Simulation summary

At the HSE03 level, an isolated sheet of AgP2VSe6 (No. 5) (1-layer slab) shows a magnetic moment of 0.20 μB per atom.

According to DFT-PBE, a neutral Mo vacancy (site 2 of 2) in WMoN2 (P3m1) (32-atom cell, from the pure elements) has a formation energy of 0.22 eV.

At the DFT-PBEsol level, LaCu3Ni2 (No. 65) shows a theoretical band gap of 0.00 eV. As measured, LaCu3Ni2 (Haucke compound, P6/mmm) has a band gap of 0 eV (a metal, no gap).

At the DFT-PBEsol level, Nb3Sb (Pm-3n) shows a volume of 18.0 Å³ per atom. In experiments on it, the volume is 18.24 Å³/atom (diffraction).

At the DFT-PBEsol level, Li4MgZnSiGeO8 (Pm) shows an electron effective mass of 0.44 electron masses.

At the DFT-PBEsol level, Ru2B3 (No. 194) shows a formation energy of -0.36 eV per atom.

According to DFT-PBEsol, NaBiTe2 (No. 160) has a formation energy of -0.30 eV per atom.

According to DFT (r2SCAN), NiAl2 (P-3m1) has a lattice constant a of 2.770 Å and a lattice constant c of 6.055 Å.

According to hybrid DFT (HSE06), Ga3AlN2P2 (No. 156) (remark: doubtful: the step to a band edge, which was taken from another method's bands, may not hold here) has a theoretical gap between filled and empty levels of 0.000 eV.

According to DFT-PBE, TaMoN2 (P63/mmc) has a formation energy of -0.77 eV per atom.

According to DFT-PBE, the (110) surface of Ni2MnIn (Fm-3m) (4.3 Å film) has a mean distance to the nearest neighbour of 2.510 Å, a distance between the film's outermost nuclei of 2.836 Å and a shortest distance between two atoms of 2.451 Å.

At the WC level, O-site N (N_O) (site 1 of 4) in KLaFeTaO6 (No. 99) (8.33% N substitution) (remark: not the ground state) shows a density of states within about 0.4 eV of the Fermi level of 0.255 states/eV per atom, a spin polarisation near the Fermi level of -49.19 %, a net spin moment of the cell of 6.666 μB and a largest spin moment on one atom of 2.821 μB.